Crystal  Symmetry  System  Method  Remark  Result  experimental value
In2AsSb  C2/m  (100) surface, 13.5 Å film  DFT-LDA  -  work function 4.3 eV  -
orthorhombic VIn₂O₅(001) slab  Cmcm  15.4 Å slab  MACE-MPA-0 (machine-learned potential)  -  surface energy 0.8 J/m2  -
hexagonal SnZr₄C₂Sb  P-6m2  neutral interstitial hydrogen, 32-atom cell, μi = μi(pure element)  vdW-DF2  doubtful: it includes the strain energy of another functional's geometry  formation energy 0.5 eV  -
monoclinic Ti₂Hf₃S₂Se₈  C2/m  -  r2SCAN+D3(BJ)  -  lattice constant a 13.65 Å; lattice constant b 3.651 Å; lattice constant c 14.11 Å; density 6.271 g/cm³; mean distance to the nearest neighbour 2.547 Å; β of the conventional cell 90.97 °  -
SrAuAg  P-6m2  -  DFT (PBEsol)  -  elastic Debye temperature 172.5 K  -
ScAuAg  P4/mmm  -  DFT (r2SCAN)  -  formation energy -0.6 eV/atom  -
wolframite-type GaTaO4  P2/c  -  DD-RSH-CAM  -  theoretical widest gap near the Fermi level 6.285 eV; theoretical gap between filled and empty levels 6.285 eV  band gap 4.61 eV (powder, diffuse reflectance)
trigonal Sn₂Ti₆O(0001) slab  P-3m1  9.4 Å slab  DFT (PBEsol)  -  density of states within about 0.2 eV of the Fermi level 1.328 states/eV per atom  -